YbPd in Pm3̄m, cubic by PBEsol, Reuss's bound at 300 K -> PBEsol-calculated K_Reuss at 300 K 77.2 GPa [experiment: bulk modulus = 47.18 GPa (295 K, high-pressure X-ray diffraction)]
orthorhombic SrNbO₃ by isotropic Eliashberg theory in PBEsol -> superconducting T_c within the isotropic approximation to Eliashberg theory 0.0 K
K2BeGeS4 in I-42m by r²SCAN+rVV10 -> density 2.79 g cm⁻³, energy above the convex hull of competing phases 49 meV per atom, cohesive energy of the solid 3.86 eV/atom
Sr2HgTeO6 in P21/c by a learned potential, which relaxed it where DFT didn't -> MLIP-relaxed volume 14.03 A^3/atom, formation energy ΔE_f predicted by a machine-learned interatomic potential (MLIP) for its own relaxed structure -2.035 eV/atom, energy relative to competing phases after MLIP-only relaxation 1 meV per atom